Formula, Symmetry, Case, Theory, Result, experimental value
Y2Ge2O5, P-3m1, -, GW (G0W0@PBE), computed band gap 1.04 eV, -
AgCdVO4, Pnma, "under uniaxial strain of -3.6% in the [001] direction, other dimensions fixed", PBE+U, mean electron effective mass 0.93 electron masses, -
ordered W0.4Mo0.6, Fmmm, -, DFT-PBEsol, lattice constant a 3.140 Å; lattice constant b 4.442 Å; lattice constant c 22.24 Å; density 14.04 g/cm³; mean distance to the nearest neighbour 2.715 Å, -
anatase HfO2, -, -, optB88-vdW, volume 14.2 Å³ per atom, HfO2 (P21/c): volume 11.53 Å³/atom (diffraction)
ScGa3O6, Cm, -, DFT (r2SCAN), lattice constant a 11.17 Å; lattice constant b 3.056 Å; lattice constant c 6.478 Å; density 5.465 g/cm³; mean distance to the nearest neighbour 1.922 Å; β of the conventional cell 105.8 °, -
lithium niobate-type ZnGeO3, -, (0001)-plane biaxial strain: +2%, HSE06@PBE, computed band gap 3.21 eV, -
ordered Ba0.5Ca0.5F2, P4/mmm, (001)-plane biaxial strain: +3%, DFT (LDA), volume 15.9 Å³ per atom, -
HfPtS4, P2/m, -, hybrid DFT (HSE06), computed smallest direct gap 1.841 eV, -
Zr2W2C3, R3m, "+1% biaxial strain in the (0001) plane, other dimensions held", DFT (LDA), density of states within about 0.2 eV of the Fermi level 0.465 states/eV per atom, -
TiSiC2, P63mc, +3% uniaxial strain along [0001], PET-OMat-S (machine-learned potential), volume 12.1 Å³ per atom, -
6H-SiC, P63mc, started as P63mc (form 1), PET-MAD-S 1.6 (machine-learned potential), energy relative to the P3m1 structure -1.37 meV/atom, -
Be3B2O6, P4_2/mnm, -3% [100] uniaxial strain, HSE06@PBE, computed smallest direct gap 9.986 eV, -